First-principles data

- Fe3Ge (Fm-3m): PBEsol ρ_calc 8.816 g/cm3, average nearest-neighbor distance ⟨dNN⟩ 2.449 Å, unit-cell parameter a 5.656 Å, average nearest-neighbor distance at the 8-coordinate Fe site 2.449 Å [expt.: Fe3Ge (Fm-3m): a = 5.77 Å (nanostructure, HAADF-STEM)]
- α-elemental tin, ε_biax = +0.5% in the (001) plane: PBEsol ρ_calc 5.656 g/cm3, average nearest-neighbor distance ⟨dNN⟩ 2.829 Å, minimum first-shell coordination distance d_min of Sn 2.829 Å, maximum distance from Sn to its first-shell neighbors 2.829 Å, perpendicular strain ε⊥ along the (001) normal -0.518 % [expt.: unstrained Sn (grey, Fd-3m): density 5.76 g/cm³ (298 K)]